{"compound": "Mg2PN3", "space_group": "Cmc2_1", "system": "[001] axis strained uniaxially by -0.75%", "method": "r2SCAN meta-GGA", "volume per atom [Å^3/atom]": 10.7, "measured": "unstrained Mg2PN3 (Cmc21): volume 10.87 Å³/atom (diffraction)"}
{"compound": "PbHgSeTe", "space_group": "P3m1", "method": "DFT (PBEsol)", "remark": "doubtful: the gap is so narrow that the bands may be crossed or inverted", "computed lowest direct bandgap [eV]": 0.114}